monoclinic Ta<sub>3</sub>Nb<sub>7</sub> (C2/m, #12) ((010) in-plane biaxial strain of -0.5%) was studied in PET-MAD-S 1.6 (machine-learned potential), where its volume equals 18.2 Å³/atom.
Within DFT-HSE06, cubic NaBaHgBi (F-43m, #216) ((111) in-plane biaxial strain of +1%) (remark: doubtful) is found to have an electron effective mass of 0.36 m_e.
Within DFT-HSE06, K2AgCuTe2 (P-6m2) is found to have a formation energy of -0.75 eV/atom.
When unstrained HfRu (Pm-3m) is measured, the volume is 16.77 Å³/atom (diffraction). B2 HfRu (Pm-3m, #221) (under uniaxial strain of +1.5% in the [111] direction) was studied in PET-MAD-S 1.6 (machine-learned potential), where its volume equals 17.1 Å³/atom.
Within SevenNet-0 (machine-learned potential), rhombohedral Hg<sub>2</sub>Be<sub>3</sub>Se<sub>5</sub> (R3m, #160) is found to have a bulk modulus of 59 GPa.
orthorhombic ZrTa<sub>2</sub>Ti<sub>3</sub>Sn<sub>3</sub> (Amm2, #38) was studied in DFT-PBEsol, where its bulk modulus equals 142 GPa.
Zn6Cd2SeSTe6 (Cm) was studied in DFT-PBEsol, where its formation energy equals -0.45 eV/atom.
C3H6MoN2O6 (P21/m) (at 3 GPa) was studied in rVV10, where its calculated band gap equals 2.45 eV.
Within DFT-HSE06, rhombohedral As<sub>4</sub>Te<sub>3</sub> (R-3m, #166) (+1.6% equibiaxial strain in (0001), other strain components zero) is found to have a calculated band gap of 0.00 eV.
Within DFT-PBEsol, CsRb2CdF5 (Immm) (-0.75% biaxial strain in the (100) plane) is found to have an energy relative to the unstrained cell of 0.822 meV/atom and a mean in-plane stress, positive in tension of -0.586 GPa.
Within DFT-PBEsol, orthorhombic MnFe<sub>8</sub>Pt<sub>3</sub> (Pmmm, #47) (remark: not the ground state) is found to have a magnetic moment of 1.97 μB/atom.
Within r²SCAN+rVV10, tetragonal Ti<sub>3</sub>Au (P4/mmm, #123) (constrained to the Zr<sub>3</sub>Au lattice) is found to have a density of states within about 0.2 eV of the Fermi level of 1.292 states/eV per atom and a mean Fermi velocity of 1.722 10⁵ m/s.